Simulation summary

| Compound | Symmetry | experiment | Method | V/N [A^3/atom] |
|---|---|---|---|---|
| RuIr | P4/mmm | - | PBE | 14.1 |
| boron nitride | #187 | BN (F-43m): volume 5.91 Å³/atom (diffraction) | vdW-DF | 9.5 |